Computed values

| Formula | Space group | Case | Method | Remark | Result | measured |
|---|---|---|---|---|---|---|
| ZrTiN2O | Cc, no. 9 | (001)-plane biaxial strain: -3% | DFT-r2SCAN | doubtful | direction-averaged hole mass m_h (harmonic mean) 1.771 mₑ | - |
| Rb3Cr2O2F7 | C2/c, no. 15 | - | DFT-r2SCAN | - | max. atomic spin moment m_s 2.080 Bohr magnetons | - |
| Mg2MnFeO6 | P4/mmm, no. 123 | - | DFT-PBEsol | - | net magnetization 0.61 μB/atom | - |
| AsPN2Br4 | Cm, no. 8 | - | PBE+D3(BJ) | - | crystal density 3.327 g/cm3; avg. NN distance r_NN 1.959 angstrom; a 7.209 angstrom; unit-cell edge length b 12.70 angstrom; lattice parameter c 4.946 angstrom; angle between the a and c axes of the conventional cell 90.41 degrees | - |
| Zn6S5Te | P3m1, no. 156 | - | DFT-PBEsol | - | calculated E_gap 0.16 eV | - |
| elpasolite Cs2LiYCl6 | Fm-3m, no. 225 | - | DFT-PBE | - | V/N 29.9 Å^3/atom | volume 28.82 Å³/atom (diffraction) |
| Ba3WV2O9 | P63/mmc, no. 194 | - | PBE+U | - | heat of formation -2.85 eV per atom | - |
| LiBiTi2O6 | P4/mmm, no. 123 | - | SevenNet-0+D3(BJ) (machine-learned potential) | - | C44 47.96 GPa; Poisson's ratio (Voigt–Reuss–Hill average) 0.331; polycrystalline P-wave velocity 6.895 km/s; polycrystalline transverse sound velocity 3.463 km/s; elastic Debye temperature θ_D 511.6 K | - |
| orthorhombic MgSiN2 | Pna21 | +1% uniaxial strain along [100] | DFT-PBE | - | V/N 10.9 Å^3/atom | - |
| In4Se3S | P3m1, no. 156 | - | PBE+D3(BJ) | - | bulk modulus 29 GPa | - |
| Na3AgO | Pm-3m, no. 221 | (001)-plane biaxial strain: -0.8% | MACE-MPA-0 (machine-learned potential) | - | strain energy 0.535 meV atom⁻¹; mean in-plane stress σ_∥ (positive = tensile) -0.517 GPa | - |
| Hf3ZrN4 | Imm2 | -1% uniaxial strain along [010] | PET-OMat-S (machine-learned potential) | - | V/N 11.8 Å^3/atom | - |
| Ge5SiN8 | I-4, no. 82 | (001)-plane biaxial strain: +1.2% | DFT-PBEsol | - | V/N 11.1 Å^3/atom | - |
| γ-Fe | - | - | DFT-PBEsol | not the ground state; doubtful | bulk modulus 301 GPa | bulk modulus 127 GPa (fcc, zero-pressure value from linear pressure fit, synchrotron X-ray diffraction) |
| SnGe3TeSe3 | Pm | - | DFT (LDA) | - | heat of formation -0.19 eV per atom | - |
| SnO | Pmn21, no. 31 | - | HSE06@PBE | - | calculated E_gap 2.00 eV | SnO (P4/nmm): band gap 0.7 eV |
| YNbSe2Te2 | P-6m2, no. 187 | - | DFT-r2SCAN | - | density of states N(E) averaged over approximately E_F ± 0.4 eV 0.796 states/eV per atom | - |
| Mg2GeSiN4 | Pc | -0.75% uniaxial strain along [001] | SevenNet-l3i5 (machine-learned potential) | - | strain energy 0.431 meV atom⁻¹; uniaxial normal stress (compression negative) -1.597 GPa | - |
| PbSi4Ge5 | Imm2 | - | SevenNet-0 (machine-learned potential) | - | V/N 24.0 Å^3/atom | - |
| Sn2PtS6 | P-3m1, no. 164 | - | PW91 | doubtful: it includes the strain energy of another functional's geometry | heat of formation -0.39 eV per atom | - |
| PtS2 | - | atomically thin sheet, using the PtSe2 cell parameters | DFT-PBEsol | without LO-TO splitting | ω_max(Γ) 318 cm-1 | - |
| NiPt3Pd2Au2 | Fmm2, no. 42 | (010)-plane biaxial strain: +0.75% | EAM (force field) | - | strain energy 1.710 meV atom⁻¹; mean in-plane stress σ_∥ (positive = tensile) 2.407 GPa | - |
| MgPbGe2N4 | Cm, no. 8 | at p = 7.5 GPa | PBE+D3 | - | V/N 13.4 Å^3/atom | - |
| La2LuAlO6 | C2/m, no. 12 | [001] axis strained uniaxially by -0.8% | DFT-r2SCAN | - | calculated E_g (direct) 4.432 eV | - |
| Cu2GaInS4 | I-4, no. 82 | - | MACE-MPA-0+D3(BJ) (machine-learned potential) | - | V/N 19.7 Å^3/atom | - |
| Bi3SbTe6 | - | sheet, +0.5% uniaxial strain along a shortest lattice vector | DFT-r2SCAN | doubtful | electron affinity 4.42 eV | - |
| Hg4SeTe3 | R3m, no. 160 | [0001] axis strained uniaxially by +0.5% | DFT-PBE | - | avg. transverse strain ε_T -0.135 % | - |
| SnSSe | C2/m | -0.5% uniaxial strain along [010] | PBE+D3(BJ) | - | V/N 24.2 Å^3/atom | - |
| SnGe | Fmmm, no. 69 | [010], [100] shear strain component = +0.75% | RPBE | - | density of states N(E) averaged over approximately E_F ± 0.2 eV 0.399 states/eV per atom | - |
| MgZn3O4 | Pm | - | PBE0@PBE | - | calculated E_gap 3.87 eV | Mg0.25Zn0.75O (alloy, wurtzite, P63mc): band gap 3.8 eV (film, 300 K, optical absorption) |
| In2TeSe | R3m | - | PET-MAD-S 1.6+D3(BJ) (machine-learned potential) | without LO-TO splitting | ω_max(Γ) 218 cm-1 | - |
| MgZn5Se6 | P3m1, no. 156 | - | SevenNet-0 (machine-learned potential) | - | C44 18.47 GPa | - |